Computed values

SrNiN (strontium nickel nitride) in Pnma, #62 by DFT (r2SCAN) -> K_0 75 GPa
AlO4SiTl in Pnma, #62 by DFT (r2SCAN) -> K_0 63 GPa
AlB2-type B2Zr by DFT (r2SCAN) -> K_0 243 GPa [observed: bulk modulus 240.1 GPa (single crystal, 300 K, rectangular parallelepiped resonance)]
intermetallic Lu2CoGa8 in P4/mmm, #123 by DFT (r2SCAN) -> K_0 90 GPa
perovskite CrMn2O6Sb by DFT (r2SCAN) -> K_0 194 GPa
double perovskite Ba2MoO6Zn by r2SCAN+rVV10 -> K_0 147 GPa
intermetallic Pt8Ga in I4/mmm, #139 by DFT (r2SCAN) -> K_0 260 GPa
ZnIn2SnAs4 (zinc indium tin arsenide) in I-42m, #121 by r2SCAN+rVV10 -> K_0 62 GPa
intermetallic Dy3Al4 in P-4m2, #115 by DFT (r2SCAN) -> K_0 65 GPa
AsSeTh in P4/nmm, #129 by DFT (r2SCAN) -> K_0 91 GPa
Ca6Bi3O (calcium bismuth oxide) in Cc, #9 by r2SCAN+rVV10 -> K_0 33 GPa
Zr3NiH (zirconium nickel hydride) in Cmcm, #63 by DFT (r2SCAN) -> K_0 121 GPa
Ir3S8 in R-3 by r2SCAN+rVV10 -> K_0 128 GPa
CrB-type HfPt by DFT (r2SCAN) -> K_0 190 GPa
Sr2Pd4P3 (strontium palladium phosphide) in I-4m2, #119 by DFT (r2SCAN) -> K_0 105 GPa
NiRuF6 (nickel ruthenium fluoride) in R-3, #148 by DFT (r2SCAN) -> K_0 43 GPa